DFT results

baddeleyite-type HfO<sub>2</sub>, +3% equibiaxial strain in (100) by revTPSS → computed smallest direct gap 4.136 eV [experiment: unstrained HfO2 (monoclinic, P21/c): smallest direct gap 5.61 eV (powder, 300 K, diffuse reflectance)]